DFT results

- monoclinic C2 Ge2 Si3 Sn1 [Cm, no. 8], biaxially strained by +0.5% in the (001) plane: DFT-r2SCAN strain energy per atom 0.515 meV atom⁻¹, average in-plane normal stress (+ tensile, − compressive) 1.161 GPa
- CuAu-ordered GaP0.5As0.5: DFT-PBEsol (remark: doubtful) mean clamped-ion dielectric constant 12.23, directionally averaged long-wavelength refractive index 3.497
- CuBe4As3 [P-6m2]: PBE+D3(BJ) calculated band gap E_g 0.00 eV
- PbSi5C6 [P31m]: DFT-PBEsol total (electronic + ionic) dielectric constant 12.5
- Se1 Te1 V1, 2D sheet: DFT-PBE largest single-site spin moment (m_max) 1.011 μ_B
- trigonal Cr2 K3 Na1 O8 [P-3m1, no. 164], uniaxially strained by -2% along [0001]: SevenNet-l3i5 (machine-learned potential) strain energy per atom 1.244 meV atom⁻¹, uniaxial normal stress (compression negative) -1.228 GPa
- monoclinic ordered Sn0.375Si0.125Ge0.5 [Cm, no. 8], biaxially strained by +1% in the (001) plane: WC V/N 27.6 A^3/atom
- rutile SnO2, uniaxially strained by +1.6% along [001]: LAK V/N 12.4 A^3/atom [expt.: unstrained SnO2 (P42/mnm): volume = 11.92 Å³/atom (diffraction)]
- ThAu2 [P6/mmm]: DFT (LDA) (remark: without LO-TO splitting) highest Γ-point phonon frequency 150 cm⁻¹
- orthorhombic ordered Hf0.5Ti0.5Ge [Cmmm, no. 65], uniaxially strained by +1.5% along [010]: DFT-PBE D(E) averaged from about 0.2 eV below to about 0.2 eV above E_F 0.505 states/eV per atom, strain energy per atom 1.022 meV atom⁻¹, uniaxial normal stress (compression negative) 1.312 GPa
- rhombohedral Cd1 S4 Sn3 [R-3m, no. 166]: DFT-PBE lattice constant a 4.085 angstrom, c lattice constant 39.70 angstrom, volumetric mass density 5.181 g cm⁻³, nearest-neighbor distance averaged over all atoms 2.866 angstrom
- orthorhombic Ge1 Si1 W1 [Ibam, no. 72], uniaxially strained by +1.2% along [010]: DFT-PBEsol V/N 14.3 A^3/atom
- rhombohedral Bi1 Sb1 Se3 [R3m, no. 160], under 2 GPa pressure: DFT-PBEsol V/N 24.9 A^3/atom
- trigonal Al5 Ni1 Pt4 [P3m1, no. 156]: DFT-PBE D(E) averaged from about 0.2 eV below to about 0.2 eV above E_F 0.405 states/eV per atom
- Co2Ni [Cm], +3% uniaxial strain along [001], other dimensions held: DFT-PBEsol magnetic moment per atom 1.31 μB/atom
- MgGeTe3 [Pm], +1.2% biaxial strain in the (001) plane: PBE0 calculated band gap E_g 1.37 eV